{"formula": "B3 AlP", "case": "(110) in-plane biaxial strain of +1.6%", "xc": "LDA", "remark": "without LO-TO splitting", "maximum zone-center phonon frequency (no LO-TO splitting) [cm-1]": 436, "lab value": "unstrained AlP (sphalerite, F-43m): zone-centre TO phonon 439 cm⁻¹ (298 K)"}
{"formula": "B2 CoAl", "case": "ε_[110] = +0.75%, uniaxial", "xc": "r2SCAN", "remark": "without LO-TO splitting", "maximum zone-center phonon frequency (no LO-TO splitting) [cm-1]": 351}
{"formula": "InAuCuSn", "sg": "P3m1, trigonal", "xc": "PBEsol", "remark": "without LO-TO splitting", "maximum zone-center phonon frequency (no LO-TO splitting) [cm-1]": 208}
{"formula": "Mg3Sb2", "sg": "P-3m1", "case": "at 4 GPa", "xc": "PBEsol", "remark": "without LO-TO splitting", "maximum zone-center phonon frequency (no LO-TO splitting) [cm-1]": 265}
{"formula": "rock-salt NaF", "case": "at 4.5 gigapascals", "xc": "PBEsol", "remark": "without LO-TO splitting", "maximum zone-center phonon frequency (no LO-TO splitting) [cm-1]": 294, "lab value": "NaF (Fm-3m) at ambient pressure: highest zone-centre phonon 250.5 cm⁻¹"}
{"formula": "ZrCO₄", "sg": "I4₁/amd, tetragonal", "xc": "PBEsol", "remark": "without LO-TO splitting", "maximum zone-center phonon frequency (no LO-TO splitting) [cm-1]": 980}
{"formula": "Al₃AsSb₂", "sg": "P3m1, trigonal", "xc": "PBEsol", "remark": "without LO-TO splitting", "maximum zone-center phonon frequency (no LO-TO splitting) [cm-1]": 354}
{"formula": "ZnGeN2", "sg": "R-3m", "xc": "RPBE", "remark": "without LO-TO splitting", "maximum zone-center phonon frequency (no LO-TO splitting) [cm-1]": 593, "lab value": "ZnGeN2 (Pna21): highest zone-centre phonon 785.9 cm⁻¹ (single crystal, polarized micro-Raman)"}
{"formula": "fluorite-type CoSi2", "sg": "Fm-3m", "xc": "PBEsol", "remark": "without LO-TO splitting", "maximum zone-center phonon frequency (no LO-TO splitting) [cm-1]": 343}
{"formula": "Mo₂CoNi", "sg": "Pmmm, orthorhombic", "xc": "SevenNet-0 (machine-learned potential)", "remark": "without LO-TO splitting", "maximum zone-center phonon frequency (no LO-TO splitting) [cm-1]": 219}
{"formula": "B2 ZrRu", "case": "(001) in-plane biaxial strain of -3%", "xc": "PBEsol", "remark": "without LO-TO splitting", "maximum zone-center phonon frequency (no LO-TO splitting) [cm-1]": 204}
{"formula": "ordered Hf₀.₅Zr₀.₅N", "sg": "P6̄m2, hexagonal", "xc": "PBEsol", "remark": "without LO-TO splitting", "maximum zone-center phonon frequency (no LO-TO splitting) [cm-1]": 652}